DFT results

DFT-PBE run on tetragonal ordered Sn0.25Ge0.75 [I-42d] (remark: doubtful: the cell and its end members may not have kept one structure) finished: ΔE_mix vs. I41/amd Sn and I41/amd Ge = 17.47 meV atom⁻¹
DFT-r2SCAN run on wurtzite LiF, sulfur substitutional on fluorine (S_{F}), 1 in every 18 substituted finished: lattice parameter a = 3.108 Å, c = 4.928 Å, average of the 4 shortest interatomic distances from the doping site = 2.330 Å, relative change in volume per atom = 5.318 %
PW91 run on monoclinic HgMg4ZnS4Se2 [Cm] finished: orientationally averaged effective hole mass (harmonic average) = 0.576 m_0
DFT-PBEsol run on orthorhombic ordered Hf0.5Ti0.5Si(010) [Pmc2_1], t_film = 5.1 Å finished: γ_surf = 2.59 J/m^2
PET-OMat-S+D3(BJ) (machine-learned potential) run on trigonal TiPb2S6 [P-3m1], indium substitutional on lead (In_{Pb}), 1 in every 8 substituted finished: substitution energy = -0.70 eV
DFT-PBE run on anatase (TiO2) finished: computed band gap Eg = 2.16 eV [lab value: band gap = 3.2 eV (anatase)]
DFT-PBEsol run on eta2-AlCu(100), t_film = 8.8 Å finished: near-Fermi-level density of states (DOS, window half-width ≈ 0.2 eV) = 0.354 states/eV per atom
DFT-PBE run on cubic Ag3Pd [Pm-3m] finished: near-Fermi-level density of states (DOS, window half-width ≈ 0.4 eV) = 0.286 states/eV per atom
DFT-PBEsol run on PdNiSi2 [P21/m], (001) surface, 11.7 Å film finished: average nearest-neighbor distance ⟨dNN⟩ = 2.307 Å, vertical distance between the film's topmost and bottommost nuclei = 10.45 Å, shortest interatomic distance d_min = 2.262 Å
DFT-PBEsol run on CaMgSi [Pnma], (001) surface, 12.4 Å film finished: E_vac − E_CBM = 2.53 eV
DFT (LDA) run on CoAg [R-3m], (10-10) surface, 3.9 Å film (remark: doubtful: it includes the strain energy of another functional's geometry) finished: γ_surf = 1.82 J/m^2
DFT-PBE run on rhombohedral MgInAlO4(11-20) [R3m], t_film = 4.9 Å finished: VBM depth below vacuum = 5.72 eV